{"formula": "CuSe3ThTl", "sg": "Cmcm, No. 63", "xc": "GGA-PBE", "volume [Å³ per atom]": 28.4, "measured": "volume 26.79 Å³/atom (100 K, diffraction)"}
{"formula": "In2S4Zn", "sg": "Imma, No. 74", "xc": "r²SCAN+rVV10", "volume [Å³ per atom]": 21.5, "measured": "In2S4Zn (R3m): volume 22.90 Å³/atom (diffraction)"}
{"formula": "BaCdSi", "sg": "P6_3/mmc, No. 194", "xc": "r²SCAN", "volume [Å³ per atom]": 29.9}
{"formula": "orthorhombic Ca2Ge", "xc": "r²SCAN+rVV10", "volume [Å³ per atom]": 27.4, "measured": "Ca2Ge (P63mc): volume 31.39 Å³/atom (diffraction)"}
{"formula": "CsLuSnS4", "sg": "R-3", "xc": "r²SCAN+rVV10", "volume [Å³ per atom]": 34.0}
{"formula": "FeO4Rb3", "sg": "Imm2, No. 44", "xc": "r²SCAN+U", "volume [Å³ per atom]": 20.4}
{"formula": "Na2S", "sg": "P6_3/mmc, No. 194", "xc": "r²SCAN", "volume [Å³ per atom]": 20.1, "measured": "Na2S (Fm-3m): volume 23.39 Å³/atom (diffraction)"}
{"formula": "AgBiSe4Sn2", "sg": "P2/m, No. 10", "xc": "HSEsol", "volume [Å³ per atom]": 25.0}
{"formula": "Ni3Fe3Se5S3", "sg": "R3m", "xc": "r²SCAN", "volume [Å³ per atom]": 18.1}
{"formula": "Ni2P2Tl", "sg": "I4/mmm, No. 139", "xc": "r²SCAN+rVV10", "volume [Å³ per atom]": 17.8}
{"formula": "AsClSr2", "sg": "Pnma, No. 62", "xc": "r²SCAN", "volume [Å³ per atom]": 30.4}
{"formula": "Al4Sr", "sg": "I4/mmm, No. 139", "xc": "r²SCAN", "volume [Å³ per atom]": 22.2}
{"formula": "Hf8B2As2Te5", "sg": "R-3m", "xc": "r²SCAN+rVV10", "volume [Å³ per atom]": 21.4}
{"formula": "Sc2NiB6", "sg": "P4/mbm", "case": "no spin", "xc": "GGA-PBE", "volume [Å³ per atom]": 9.5}
{"formula": "Na2S2Zn", "sg": "Ibam, No. 72", "xc": "r²SCAN+rVV10", "volume [Å³ per atom]": 20.5}
{"formula": "inverse spinel Co2MnO4", "sg": "Imma, No. 74", "xc": "r²SCAN", "volume [Å³ per atom]": 10.1}
{"formula": "ArF7KTe", "sg": "Cmcm, No. 63", "xc": "r²SCAN", "volume [Å³ per atom]": 19.9}
{"formula": "LiBiFe2O6", "sg": "Fdd2", "xc": "r²SCAN+U", "volume [Å³ per atom]": 11.5}
{"formula": "BaPa2O6", "sg": "Fm-3m", "xc": "r²SCAN", "volume [Å³ per atom]": 18.3}
{"formula": "F6PtTl2", "sg": "P-3m1, No. 164", "xc": "r²SCAN+rVV10", "volume [Å³ per atom]": 15.7}
{"formula": "CuDyLa2S5", "sg": "Cmc2_1, No. 36", "xc": "GGA-PBE", "volume [Å³ per atom]": 22.1}
{"formula": "K3O4Sb", "sg": "P2/c, No. 13", "xc": "GGA-PBE", "volume [Å³ per atom]": 17.0}
{"formula": "Co5Mn4Ti", "sg": "P4/mmm, No. 123", "xc": "GGA-PBE", "volume [Å³ per atom]": 12.0}
{"formula": "Cr3Ga", "sg": "Pm-3n, No. 223", "xc": "r²SCAN", "volume [Å³ per atom]": 14.3, "measured": "volume 12.58 Å³/atom (diffraction)"}